Calculated properties

| Compound | Space group | Case | observed | Theory | ΔH_f [eV atom⁻¹] |
|---|---|---|---|---|---|
| tetragonal Hf5BN4 | I4/m | - | - | r²SCAN+rVV10 | -1.79 |
| tetragonal V2BiYO8 | I-4m2 | - | - | HSE | -2.56 |
| chalcopyrite GaCuSe2 | - | - | formation enthalpy -316.6 kJ/mol | r²SCANh | -0.63 |
| orthorhombic HgIr2Tb2 | Immm | - | - | r²SCAN | -0.78 |
| Mn4Fe2Ga3 | P-3m1 | - | - | r²SCAN | -0.12 |
| Sr2Ga3Ge | Fmmm | - | - | r²SCAN | -0.65 |
| orthorhombic CuRh48W15 | Fmm2 | - | - | r²SCAN | -0.26 |
| monoclinic YNaP2O7 | P21 | - | - | r²SCAN | -2.87 |
| tetragonal MoTi2 | I4/mmm | - | - | OFR2 | -0.05 |
| orthorhombic InZr8 | Cmcm | spin polarisation off | - | r²SCAN+rVV10 | -0.10 |
| cubic GaTb32Po31 | Pm-3m | - | - | r²SCAN+rVV10 | -1.17 |
| tetragonal Ba4H6O | P42/nmc | - | - | r²SCAN | -0.99 |
| rhombohedral TiCoO3 | R32 | - | TiCoO3 (R-3): formation enthalpy -1207 kJ/mol (298 K) | r²SCAN | -2.42 |
| hexagonal Ce5GeSb3 | P63/mcm | - | - | r²SCAN | -1.16 |
| La2Sn3O9 | P63/mmc | - | - | HSE | -2.19 |
| orthorhombic AgTlS | Pnma | - | formation enthalpy -72.91 kJ/mol (298 K, EMF) | r²SCAN | -0.29 |
| BaSbSe2F | P-1 | - | - | r²SCAN+rVV10 | -1.94 |
| orthorhombic Sn15HfO32 | Fmmm | - | - | r²SCANh | -1.98 |
| monoclinic Ru2Bi5O12 | C2/m | - | - | r²SCAN | -1.23 |
| rhombohedral InHgPSe | R3m | - | - | r²SCAN | -0.33 |
| tetragonal Ni2LaGeSb | P4/nmm | - | - | r²SCAN | -0.76 |
| MgZn3Se4 | I-42m | - | - | r²SCAN | -0.99 |
| orthorhombic AlCuSc | Imma | - | - | r²SCAN | -0.46 |
| NbMn | Pm-3m | - | - | r²SCAN | 0.02 |
| tetragonal ZnAg2SiTe4 | I-4 | - | - | HSE | -0.30 |
| Fe3GaAl2 | P63/mmc | - | - | r²SCAN | -0.13 |
| monoclinic ZrO2 | P21/c | - | formation enthalpy -1097.5 kJ/mol (baddeleyite, 298 K) | r²SCAN | -3.74 |
| hexagonal GaHf2C | P63/mmc | - | - | r²SCAN | -0.86 |
| monoclinic ordered Bi2Te2.5Se0.5 | Cm | - | - | r²SCAN+rVV10 | -0.29 |
| α-TiNBr | - | - | - | r²SCAN+rVV10 | -1.65 |
| tetragonal Zr3CeO8 | I-42m | - | - | r²SCAN | -3.68 |
| Co4Ir | I4/m | - | - | r²SCAN | 0.02 |